Calculated properties

[PBEsol] In2Al3N5 [R-3m], +1% uniaxial strain along [11-20]: min. optical phonon freq. at Γ (imag. as negative) = 87.38 1/cm, mean phonon thermal conductivity κph at a temperature of 300 K = 10.21 W m-1 K-1, lattice thermal conductivity perpendicular to the c axis at 300 K = 11.43 W m-1 K-1, c-axis lattice thermal conductivity at 300 K = 7.766 W m-1 K-1, isotropic average of the lattice thermal conductivity tensor at 300 K in the absence of isotopic disorder = 10.22 W m-1 K-1
[HSE06] TaW2MoSi8 [Pmmm]: computed bandgap energy = 0.0 eV
[PET-OMAD-S (machine-learned potential)] NaPt2Se3 [R-3m] (remark: without LO-TO splitting): highest optical phonon frequency at Γ = 229 1/cm
[r²SCAN] RbNaZn2P2 [P-3m1]: ΔEf = -0.6 eV per atom
[HSE06] SnGeSi6 [Pmm2], P = 3 GPa (remark: without LO-TO splitting): highest optical phonon frequency at Γ = 512 1/cm
[HSEsol] Cu2ZnGeSe3Te [Cm] (remark: doubtful): computed minimum direct energy gap = 0.709 eV
[r²SCAN] MnCo2Pd [P4mm]: density of states within about 0.2 eV of the Fermi energy = 0.695 states/eV per atom, average band velocity magnitude at EF = 3.158 10⁵ m/s, spin polarization near EF = -62.30 %, maximum site-projected spin moment = 3.852 μB
[r²SCAN] SrRhF6 [R-3], keeping the CaRhF6 lattice: magnetic moment per atom = 0.1 μ_B/atom
[r2SCAN+D3(BJ)-ATM] Zn2SnSe4 [P-42m] (remark: doubtful): one-third of the trace of the high-frequency dielectric tensor = 7.318, mean long-wavelength refractive index = 2.705
[HISS] CaCoOS [Cmc21], strained +3% in shear between [010] and [100]: maximum site-projected spin moment = 2.488 μB, strain-induced change in total energy = 1.936 meV per atom, shear stress component = 1.204 GPa; vs experimental value: unstrained CaCoOS (P63mc): ordered moment 2.72 μB (for Co, 8 K, neutron powder diffraction)
[LDA] Cd2Mg3ZnTe6 [P1] (remark: doubtful: it includes the strain energy of another functional's geometry): excess enthalpy over a mechanical mixture of Imm2 CdZn2Te3 and Imm2 CdMg2Te3 = 5.598 meV per atom
[PBEsol] LiZn2ScSe4 [I-42m]: min. optical phonon freq. at Γ (imag. as negative) = 62.76 1/cm, one-third of the trace of the high-frequency dielectric tensor = 6.429, mean long-wavelength refractive index = 2.535, birefringence (ne − no) = 0.075
[LDA] ferroelectric NaNO2: volume = 12 A^3/atom; vs experimental value: volume 13.92 Å³/atom (diffraction)
[non-SCC DFTB (tight binding)] low cristobalite (SiO2), -1% isotropic strain within the (110) plane: strain-induced change in total energy = 0.361 meV per atom, mean in-plane normal stress in the tension-positive convention = -0.425 GPa
[HSE06] VTl2F4 [I4/mmm], +2.4% isotropic strain within the (001) plane: computed bandgap energy = 1.5 eV
[r2SCAN+D3(BJ)] IrRuO4 [Cmmm], 1 + 1 superlattice: volume = 10 A^3/atom
[HSE06] GdSnC [P4/nmm] (remark: doubtful: it relaxed to a cell whose proportions differ from the given one's by over 8%; without LO-TO splitting): highest optical phonon frequency at Γ = 512 1/cm
[PBEsol] NaCu3S2 [P-3m1]: conduction-band effective mass = 0.27 m₀
[LAK] BaPb2O3 [C2/c] (remark: doubtful: it includes the strain energy of another functional's geometry): ΔEf = -1.9 eV per atom
[PBEsol] Nb2Ta2CN2 [Imm2]: bulk resistivity at room temperature = 35 micro-ohm cm
[PBEsol] Fr2PI5 [I4mm]: volume = 47 A^3/atom
[HSE06] TaZr3Ti2N6 [P-3m1]: density of states within about 0.4 eV of the Fermi energy = 0.331 states/eV per atom
[SevenNet-l3i5 (machine-learned potential)] Ba2ZrTiN4 [P4mm]: volume = 18 A^3/atom
[PBEsol] MnBeGeSiAs4 [I-4]: magnetic moment per atom = 0.6 μ_B/atom